Computed values

1. Ag1 Mg1 (space group R-3m, #166), (0001)-plane biaxial strain: -4.5%, cell clamped out of plane: LDA density of states within about 0.2 eV of the Fermi level 0.308 states/eV per atom, mean Fermi velocity 10.45 10⁵ m/s, energy relative to the unstrained cell 47.73 meV/atom, mean in-plane stress, positive in tension -10.96 GPa
2. F4 Fe1 Mg1 (space group Cmmm, #65): GGA-PBEsol volume 12 Å³/atom
3. Lu1 Nb1 O4 (space group Pmc21, #26): MACE-MPA-0 (machine-learned potential) energy of formation -3.2 eV/atom
4. K1 Mo1 S2 (space group P-1, #2), uniaxial strain ∥ [100]: -1%: GGA-PBEsol mean electron mass 0.53 m_e
5. TiWN2 (space group P3m1): GGA-PBEsol (remark: doubtful: it includes the strain energy of another functional's geometry) energy of formation -0.9 eV/atom
6. Bi1 Sb1 Se3 (space group Pnma, #62): LDA volume 27 Å³/atom
7. α-Si3N4 (space group P31c, #159), pressure: 3 GPa: HSEsol calculated band gap 6.0 eV; vs measured: Si3N4 (P31c) at ambient pressure: optical gap = 5.6 eV (powder, diffuse reflectance edge)
8. Ag1 Co3 (space group Pmmm, #47): PET-OMat-S (machine-learned potential) volume 13 Å³/atom
9. Cu1 La2 Pd1 Si4 (space group Amm2, #38): GGA-PBE volume 20 Å³/atom
10. Al1 As3 Ga1 In1 (space group Imm2, #44), uniaxial strain ∥ [010]: -1.5%: GGA-PBE volume 25 Å³/atom
11. cubic PbTiO3 (space group Pm-3m), at 16 GPa: PET-MAD-S 1.6 (machine-learned potential) volume 11 Å³/atom; vs measured: PbTiO3 (P4mm) at ambient pressure: volume = 12.67 Å³/atom (158 K, diffraction)
12. Cl3 Cs1 Pb1 (space group I4/mcm, #140): PET-OMat-S (machine-learned potential) volume 37 Å³/atom; vs measured: Cl3 Cs1 Pb1 (Pm-3m): volume = 35.22 Å³/atom (diffraction)